Simulation summary

r2SCAN-L predicts that UB4 (P4/mbm) has an average volume per atom of 9.8 Å³ per atom. Measurements on it find a volume of 9.97 Å³/atom (diffraction).
HSE06 predicts that Sr3Cr2O8 (#166) has an average volume per atom of 13.9 Å³ per atom. Experiment gives it a volume of 13.89 Å³/atom (diffraction).
HSE06 gives PtHg2 (P4/mmm) an average volume per atom of 22.3 Å³ per atom. Experimentally, PtHg2 (P4/mmm) has a volume of 21.33 Å³/atom (diffraction).
GGA-PBEsol gives calcite-type nickelous carbonate an average volume per atom of 8.8 Å³ per atom. As measured, it has a volume of 8.98 Å³/atom (diffraction).